| Crystal | Space group | System | experiment | Functional | Remark | Result |
|---|---|---|---|---|---|---|
| HoFe2Al | R-3m | - | - | DFT (r2SCAN) | 4f moments left out | largest atomic magnetic moment 2.44 Bohr magnetons; J_s 0.00 T; spin polarization ratio at the Fermi energy (absolute value) 0.00 %; energy change from FM to the most stable non-FM ordering -32 meV per magnetic atom |
| MnTi2S6 | C2/m | - | - | hybrid DFT (HSE06) | - | computed direct gap E_g^dir 0.89 eV |
| TaO(PO4) (tantalum oxide phosphate) | Pnma | spin-unpolarized | - | r2SCAN+U+rVV10 | - | ρ_calc 4.77 g cm⁻³ |
| Fe4AlSn | F-43m | double counting: fixed, bands: pbesol, kelvin: 600 | - | PBEsol+DMFT at 600 K with a fixed double counting | - | proportion of states on the magnetic ions at the poorer edge of the DMFT band gap, defined as 0 if the gap is absent or set by a broad band 0.00 %; DMFT average long-lived local moment per Fe atom 1.73 Bohr magnetons |
| sibirskite (CaBO2(OH)) | - | - | volume = 10.61 Å³/atom (diffraction) | the RPA on the volume (on r2SCAN's orbitals) | - | equilibrium volume V_0 within the random phase approximation (RPA) 10.67 Å3/atom |
| Zr2IrAl3(01-15) | R-3m | - | - | DFT (r2SCAN) | - | E_vac − E_F 3.98 eV |
| LiBH3(1 1 0) | C2/m | - | - | DFT (r2SCAN) | - | surface formation energy 0.16 J/m² |
| SrGd2O4 | Pnma | - | - | hybrid DFT (HSE06) | - | formation enthalpy -3.31 eV/atom |
| Ba3SrMg2Si4O14 | Cm | - | - | diffusion Monte Carlo on cohesion (with LDA's fixed nodes, against r2SCAN) | - | DMC correction to the cohesive energy -0.04 eV/atom |
| Ca3MnZr4F24 | Pm-3m | - | - | DFT (r2SCAN) | - | V/N 18.9 Å3/atom |
| Sc5Hf3N8 | R-3m | - | - | DFT (r2SCAN) | - | modulus of rigidity 182.2 GPa; E 435 GPa |
| CaPt6Ga4 | P-6m2 | - | - | DFT (r2SCAN) | - | modulus of rigidity 52 GPa; E 141 GPa |
| RbBaMnO4 | Pnma | - | - | derived from the RPA on the spins' coupling (on r2SCAN+U's orbitals) | too small to rank the orders | RPA stabilization energy of the lowest antiferro- or ferrimagnetic order over FM 1.7 meV per magnetic atom |
| Ba2Sr(CO3)3 | P63mc | - | - | DFT (r2SCAN) | - | ρ_calc 4.18 g cm⁻³; formation energy ΔE_cp relative to the most competing phases 30 meV atom⁻¹; cohesive energy 6.04 eV/atom |
| PbSb2O6-type calcium metaantimonate(0001) | P-31m | - | - | DFT (r2SCAN) | - | VBM depth below vacuum 5.69 eV |
| BaPd2In | Pnma | temperature: melting, phases: both | - | ab initio molecular dynamics (r2SCAN, at a learned potential's melting point) | - | AIMD crystal volume at the calculated melting temperature 25.30 Å3/atom |
| MgZn3O4 | Cm | - | Mg0.25Zn0.75O (alloy, wurtzite, P63mc): band gap = 3.8 eV (film, 300 K, optical absorption) | hybrid DFT (HSE06) | - | computed direct gap E_g^dir 3.06 eV; ρ_calc 4.96 g cm⁻³; formation energy ΔE_cp relative to the most competing phases 19 meV atom⁻¹ |
| Ca2Al2O5 | Ima2 | element: Al | - | r2SCAN-L | - | average ²⁷Al isotropic shielding 557 ppm; spread in σ_iso(²⁷Al) between sites 65 ppm |
| CrMnB2 | Amm2 | - | - | DFT (r2SCAN) | - | V/N 8.4 Å3/atom |
| Na2ZnO2 | P21/c | - | - | DFT (r2SCAN) | - | bulk modulus 68 GPa |
| Ti3NbAl2(10-13) | P-3m1 | - | - | DFT (r2SCAN) | - | surface formation energy 2.12 J/m² |
| MnSn2 | I4/mcm | - | formation enthalpy = -27.4 kJ/mol (tetragonal, 298 K) | DFT (r2SCAN) | - | formation enthalpy 0.01 eV/atom |
| stannite CCdTS | I-42m | - | - | derived from VASP (r2SCAN) and from the RPA on formation and cohesion (on r2SCAN's orbitals) | - | formation energy difference (RPA − DFT) -0.008 eV/atom |
| InAl3N4(1 1 -1) | Cm | - | - | DFT (r2SCAN) | - | surface formation energy 1.94 J/m² |